First-principles data

According to DFT-PBEsol, ScTi3N4 (Pm-3m) (+2% biaxial strain in the (001) plane) has a DOS near EF (about ±0.2 eV) of 0.400 states/eV per atom.
According to DFT-PBEsol, Cr1 N2 W1 (P3m1, trigonal) has a DOS near EF (about ±0.2 eV) of 0.473 states/eV per atom and a spin polarization near EF of 40.99 %.
According to DFT-PBE, ordered W0.5Mo0.5N (Pmm2, orthorhombic) ((001) in-plane biaxial strain of +1%) has a DOS near EF (about ±0.2 eV) of 0.539 states/eV per atom, a Fermi velocity averaged over the Fermi surface of 5.258 10⁵ m/s, an E_strained − E_unstrained of 4.781 meV atom⁻¹ and a mean in-plane stress (negative in compression) of 7.339 GPa.
According to DFT (LDA), ScFeGe (P-62m) has a DOS near EF (about ±0.2 eV) of 1.151 states/eV per atom, a spin polarization near EF of -52.89 % and a maximum atom-resolved spin moment of 1.648 μB. Experiment gives it an ordered moment of 0.53 μB (hexagonal Fe2P-type, single crystal, for Fe, 4 K, single-crystal neutron diffraction).